How well do first-principles methods describe winstanleyite (TiTe3O8)?

Volume. Calculations give 14.1 Å³/atom with r²SCAN, 13.27 Å³/atom with HSE06+D3 and 14.33 Å³/atom with HSE06. Experiment gives 13.71 Å³/atom (296 K, diffraction), 13.73 Å³/atom (diffraction) and 13.70 Å³/atom (diffraction).

Density. Calculations give 5.82 g/cm³ with HSE06+D3, 5.39 g/cm³ with HSE06 and 5.48 g/cm³ with r²SCAN. In the lab it is 5.57 g/cm³ (winstanleyite, measured specific gravity).

Static dielectric constant. Calculations give 64.6 with r²SCAN. In the lab it is 36 (ceramic, microwave, about 4 GHz, 12% porosity).